Ti2IrSi2 in Immm was studied in HSEsol, where its volume per atom equals 14.3 Å³/atom.
Within r2SCAN+SOC, HfZrTi2Ta4Ge4 in Amm2 is found to have a volume per atom of 17.8 Å³/atom.
BaAg2SiS2Te2 in C2 was studied in HSE, where its volume per atom equals 28.1 Å³/atom.
NaAlPb2O6 (sodium aluminum lead oxide) in R3 was studied in HSE, where its volume per atom equals 12.1 Å³/atom.
Au2CrO2 (gold chromium oxide) in P-3m1 (biaxially strained by -1% in the (0001) plane) was studied in HSE, where its volume per atom equals 12.9 Å³/atom.
Within r²SCAN, Ca3Ga2Sb4 in C2/c is found to have a volume per atom of 29.8 Å³/atom.
Within PET-OMat-S (machine-learned potential), KAlSbH in R3m is found to have a volume per atom of 26.7 Å³/atom.
Within GGA-PBEsol, Fr2BaSrF6 (francium barium strontium fluoride) in Fm-3m is found to have a volume per atom of 23.4 Å³/atom.
the Hf-Ir-Pt compound HfIr2Pt in Cmmm was studied in optB88-vdW, where its volume per atom equals 15.9 Å³/atom.
Within GGA-PBEsol, ZrCu2Ge in P63/mmc is found to have a volume per atom of 14.9 Å³/atom.
Within HISS, Al2Se3 in Cc (-1% biaxial strain in the (001) plane) is found to have a volume per atom of 24.6 Å³/atom. In experiments on unstrained Al2Se3 (Cc), the volume is 24.63 Å³/atom (diffraction).
Within HISS, TiWCoCu in Pmmm is found to have a volume per atom of 13.0 Å³/atom.
Within r²SCAN, cubic magnesium peroxide (biaxially strained by -3% in the (001) plane) is found to have a volume per atom of 9.0 Å³/atom.
Sc4SnC2Se in P-6m2 was studied in HSE, where its volume per atom equals 17.3 Å³/atom.
Within r²SCAN, AuSiAs in R3m (-3% [11-20] uniaxial strain) is found to have a volume per atom of 22.1 Å³/atom.
Within vdW-DF-C09, ScNiC2 (scandium nickel carbide) in Amm2 is found to have a volume per atom of 10.4 Å³/atom.